Calculated properties

[r²SCAN] trigonal Zn2Cd3MgTe6 (P3m1): calculated widest gap near the Fermi level = 1.445 eV, calculated gap between filled and empty levels = 1.445 eV
[HSE06@PBE] Ga3PAsSb (Imm2), (100) surface, 8.2 Å film: electron affinity = 3.74 eV
[GGA-PBE] trigonal WMoInCsO8 (P3m1), neutral interstitial Cs (Cs_i), 36-atom supercell, referenced to the pure elements: formation energy = -0.35 eV
[HSE06@PBE] Pb2SnS2Se (P3m1): calculated band gap = 0.46 eV
[mBJ] NaReO4 (I41/a): calculated widest gap near the Fermi level = 4.543 eV, calculated gap between filled and empty levels = 4.543 eV
[GGA-PBE] (010) double perovskite RuLa2LiO6 surface, 11.6-Å-thick slab (remark: not the ground state): calculated band gap = 0.47 eV
[r²SCAN+rVV10] hexagonal WS2 (P6_3/mmc), 2D sheet, 2L: ionization potential = 5.54 eV [measured: WS2 (R3m): ionisation energy = 5.74 eV (film, 1 layer)]
[r²SCAN] orthorhombic TiHfSrBaO6 (Pmmm): volume = 13.3 Å³/atom
[r²SCAN] trigonal SnGe3 (P3m1), substitutional Ga on the Ge site (GaGe) (site 3 of 9), 1/27 substitution: substitution energy = -0.12 eV
[rigid-ion Morse (force field)] pseudobrookite-type Ti2MgO5: volume = 11.7 Å³/atom [measured: volume = 11.37 Å³/atom (diffraction)]
[GGA-PBEsol] (10-10) trigonal Ta2HfC3 surface (P-3m1), 8.3-Å-thick slab: density of states within about 0.2 eV of the Fermi level = 0.350 states/eV per atom
[GGA-PBE] AlLiF4, (110)-oriented slab, ca. 9 Å thick: electron affinity = 2.95 eV
[GGA-PBEsol] (001) PtSn4-type Sn4Ir surface, 6.3-Å-thick slab (remark: doubtful): density of states within about 0.2 eV of the Fermi level = 0.868 states/eV per atom
[PBE+D3(BJ)] HfNbSnS6 (P3m1), neutral Hf vacancy, 36-atom cell: density of states within about 0.4 eV of the Fermi level = 0.487 states/eV per atom
[MACE-MPA-0 (machine-learned potential)] Pd2Ni5IrSi8 (Cm): bulk modulus = 162 GPa
[MEAM (force field)] L10 FePt (P4/mmm): volume = 13.3 Å³/atom [measured: volume = 13.80 Å³/atom (diffraction)]
[PW91] (100) γ-Ni3Mo surface, 6.4-Å-thick slab: density of states within about 0.2 eV of the Fermi level = 1.050 states/eV per atom
[GGA-PBEsol] 1T-CrTe2 (P-3m1): density of states within about 0.2 eV of the Fermi level = 0.534 states/eV per atom, mean Fermi velocity = 4.992 10⁵ m/s, spin polarisation near the Fermi level = 44.97 %, largest spin moment on one atom = 2.614 μB
[PBE+D3(BJ)] monoclinic Bi3SbSe2Te4 (Cm), 2D sheet, 2L (remark: doubtful): ionization potential = 5.52 eV
[SevenNet-0 (machine-learned potential)] orthorhombic TiSiO4 (Pmn2_1): volume = 9.3 Å³/atom
[r²SCAN] cubic Co6NbTa (Fm-3m), substitutional Mo on the Ta site (MoTa), 1/4 substitution: density of states within about 0.4 eV of the Fermi level = 0.821 states/eV per atom
[GFN1-xTB (tight binding)] rhombohedral Ga4CdMgO8 (R3m): volume = 11.4 Å³/atom
[GGA-PBEsol] (10-10) hcp Mg surface, 22.0-Å-thick slab: work function = 3.67 eV [measured: Mg (P63/mmc): work function = 3.64 eV (average of many determinations)]
[GGA-PBE] hexagonal Laves phase Mg2Ca: density of states within about 0.4 eV of the Fermi level = 0.600 states/eV per atom
[GGA-PBE] monoclinic Pd3PtZr4Si3Ge (Pm): mean distance from Si to its 9 nearest neighbours = 2.684 Å, mean distance from Ge to its 9 nearest neighbours = 2.721 Å
[GGA-PBE] TiSi, (001)-oriented slab, thickness ~10 Å, Al replacing the outermost Si atoms (remark: doubtful): work function = 4.23 eV
[PBEsol+D3(BJ)] monoclinic Sn4S5Se3 (Pm), neutral Se-site vacancy (VSe) (site 2 of 3), 24-atom supercell, referenced to the pure elements (remark: doubtful: it includes the strain energy of another functional's geometry): formation energy = 1.55 eV
[r²SCAN+D3(BJ)-ATM+SOC] HfTa2Si6 (C222): density of states within about 0.4 eV of the Fermi level = 0.224 states/eV per atom
[AM05] Si4C2SnGe (Pm), Bi substituting for Ge, 1 in 4 (remark: doubtful: the moment doesn't fit the electron count, so bands are partly filled on this k-mesh): net spin moment of the cell = 0.623 μB, largest spin moment on one atom = 0.083 μB
[PW91] rhombohedral SiGe (R-3m), substitutional P on the Ge site (PGe) (next to 4 Ge), 1/16 substitution (remark: doubtful: it includes the strain energy of another functional's geometry): substitution energy = 0.46 eV
[r²SCAN] hexagonal TiBaO3, substitutional Fe on the Ti site (FeTi) (site 2 of 2), 1/6 substitution: net spin moment of the cell = 4 μB, largest spin moment on one atom = 3.415 μB
[GGA-PBE] (11-20) trigonal Cd2SeTe surface (P3m1), 9.1-Å-thick slab: ionization potential = 5.59 eV